Task: estimate the r2SCAN result for platinum substituting for tin (Pt_{Sn}) in stannite-type Cu₂HgSnS₄ (1 in 5).
Answer: cell parameter a 5.522 angstrom, unit-cell parameter c 11.01 angstrom, mean distance between the dopant and its 4 nearest neighbours 2.333 angstrom and relative change in volume per atom -1.621 %

Q: What does r2SCAN give for PtSbS (P213)?
A: The cell parameter a is 6.242 angstrom.
In experiments on it, a = 6.174 Å (ullmannite-type cubic, 300 K, powder X-ray diffraction).